First-principles data

cubic Li2AuGe (space group F-43m, no. 216), +0.8% [001] uniaxial strain by PET-OMAD-S (machine-learned potential) → cell volume per atom 14.5 Å³ per atom; vs experiment: unstrained Li2AuGe (F-43m): volume 14.68 Å³/atom (diffraction)
In2Ga2S3Se (space group P3m1) by PET-MAD-S 1.6+D3(BJ) (machine-learned potential) → bulk modulus 34 GPa
Nb3RuN4 (space group P3m1), +0.75% biaxial strain in the (0001) plane by DFT (PBEsol) → length of lattice vector a 3.128 angstrom, c 9.967 angstrom, density ρ 8.566 g/cm³, mean nearest-neighbor separation 2.136 angstrom, shortest Nb nearest-neighbour distance 2.143 angstrom, distance from niobium to the furthest atom in its first coordination sphere 2.317 angstrom
monoclinic Mn3PtTe4 (space group C2/m, no. 12), ferromagnetic order by r2SCAN+rVV10 → DOS within ~0.4 eV of EF 0.501 states/eV per atom, spin polarisation near the Fermi level -1.16 %, maximum local spin moment 3.952 μ_B
tetragonal copper(II) oxide (space group P42/mmc, no. 131) by PET-OMat-S (machine-learned potential) → cell volume per atom 11.1 Å³ per atom; vs experiment: CuO (C2/c): volume 10.13 Å³/atom (diffraction)
B1 sodium fluoride, -2% [110] uniaxial strain by DFT (PBE) → lowest zone-centre optic mode frequency (negative when imaginary) 217.6 1/cm
hexagonal Ru3Ga (space group P63/mmc, no. 194) by DFT (PBE) → spin polarisation near the Fermi level 15.15 %, maximum local spin moment 0.243 μ_B
Pb3S2Se (space group Immm) by MACE-MPA-0 (machine-learned potential) → formation enthalpy -0.55 eV/atom
monoclinic ordered In0.5Ga0.5As0.5Sb0.5 (space group Pm, no. 6) by DFT (r2SCAN) → length of lattice vector a 7.522 angstrom, b lattice parameter 4.319 angstrom, c 7.528 angstrom, density ρ 5.504 g/cm³, mean nearest-neighbor separation 2.580 angstrom, ∠(a, c) of the conventional cell 109.9 deg
rhombohedral Sc2Ag5Al (space group R-3m, no. 166) by DFT (PBE) → formation enthalpy -0.26 eV/atom
SmMn2Si2 (space group I4/mmm), -3% biaxial strain in the (001) plane by DFT (PBEsol) (remark: without LO-TO splitting) → top zone-centre optical mode 403 1/cm
tetragonal Cs3CoF5 (space group P4/mbm, no. 127) by PBE+U → length of lattice vector a 8.013 angstrom, c 6.752 angstrom
orthorhombic zirconium dioxide (space group Pca21, no. 29), +1.6% axial strain along [001] at fixed cross-section by rigid-ion Morse (force field) → E_strain 4.428 meV/atom, σ (uniaxial, tension positive) 7.718 GPa
rhombohedral Pb3Si (space group R3m, no. 160) by DFT-LDA → lowest zone-centre optic mode frequency (negative when imaginary) 25.91 1/cm
tetragonal HfZr2O6 (space group I4/mmm, no. 139) by SevenNet-0 (machine-learned potential) → formation enthalpy -3.38 eV/atom
tetragonal LaLuAl2O6 (space group I-42m, no. 121) by DFT (PBE) → harmonic mean of the directional hole effective masses 1.058 m0
cubic manganese(II) telluride (space group Fm-3m, no. 225), antiferromagnetic order between adjacent (111) planes by hybrid DFT (HSE06) → magnetic moment per atom 0.00 μB per atom
cubic NaIn5S8 (space group F-43m, no. 216) by DFT (PBE) (remark: without LO-TO splitting) → top zone-centre optical mode 343 1/cm
orthorhombic Zn3S2Se (space group C222, no. 21), +2.4% [010] uniaxial strain by Stillinger-Weber (force field) (remark: doubtful: it relaxed to a cell whose proportions differ from the given one's by over 8%) → cell volume per atom 19.7 Å³ per atom
tetragonal ordered Sn0.5Ge0.5O (space group P4/nmm, no. 129), (001)-plane biaxial strain: -0.8% by DFT-LDA → harmonic mean of the directional hole effective masses 1.154 m0, E_strain 1.536 meV/atom, average of the two in-plane principal stresses (tension taken as positive) -1.979 GPa
tetragonal W7Nb (space group P-4m2, no. 115) by rVV10 → formation enthalpy 0.08 eV/atom
Cu2CdSnTe4 (space group I-42m) by PET-OMat-S (machine-learned potential) → formation enthalpy -0.23 eV/atom
trigonal lanthanum scandate (space group P3m1, no. 156), under an applied pressure of 1.5 GPa by DFT (r2SCAN) → CBM effective mass 1.04 m0
hexagonal ordered AlTe0.5Se0.5 (space group P63mc, no. 186) by DFT-LDA → harmonic mean of the directional hole effective masses 0.316 m0, G_VRH 16.85 GPa, E_Hill 42.28 GPa, c11 86.39 GPa, c12 22.32 GPa
cubic rubidium fluorosilicate (space group Fm-3m, no. 225) by DFT (PBEsol) → εs 5.3
Sc2InN3 (space group P-3m1) by GW (G₀W₀@PBE) → calculated min. direct gap 3.288 eV
monoclinic ordered W0.5Mo0.5S1.75Se0.25 (space group Pm, no. 6) by PBE+D3(BJ) → length of lattice vector a 5.484 angstrom, b lattice parameter 3.169 angstrom, c 12.21 angstrom, density ρ 6.750 g/cm³, mean nearest-neighbor separation 2.411 angstrom, ∠(a, c) of the conventional cell 90.04 deg
orthorhombic WPtSi (space group Cmcm, no. 63) by DFT (PBE) → cell volume per atom 15.1 Å³ per atom
cubic lithium gallium oxide (space group Fd-3m, no. 227) by MACE-MPA-0 (machine-learned potential) → total-energy difference E − E(ordered R-3m) 1.269 meV/atom
monoclinic TiNb5 (space group P2/m, no. 10), using the ZrNb5 cell parameters by DFT (PBEsol) → DOS within ~0.2 eV of EF 1.624 states/eV per atom
cubic PTO (space group Pm-3m, no. 221) by DFT (PBEsol) → cell volume per atom 12.0 Å³ per atom; vs experiment: PbTiO3 (P4mm): volume 12.67 Å³/atom (158 K, diffraction)
hexagonal gallium(III) phosphide (space group P63mc, no. 186), using the InP cell parameters by GFN1-xTB (tight binding) → c44 25.81 GPa, VRH Poisson's ratio 0.133, polycrystalline longitudinal sound velocity 4.634 km s⁻¹, vt (polycrystal) 3.016 km s⁻¹, θD^el 329.4 K; vs experiment: unstrained GaP (F-43m): Poisson's ratio 0.31 (single crystal), longitudinal speed of sound 6.32 km/s (298 K), transverse speed of sound 3.75 km/s; unstrained GaP (zincblende, F-43m): Debye temperature 460 K (0 K)